- Pb2STe in P3m1, (11-20) surface, 6.5 Å film: HSE06@PBE calculated lowest direct band-gap energy E_dir 0.939 eV
- 2H-WSSe in No. 186, 2D sheet, 3L: vdW-DF-cx calculated lowest direct band-gap energy E_dir 0.639 eV; vs lab value: WSSe (alloy, P63/mmc): optical gap = 1.77 eV (1 layer, micro-photoluminescence peak)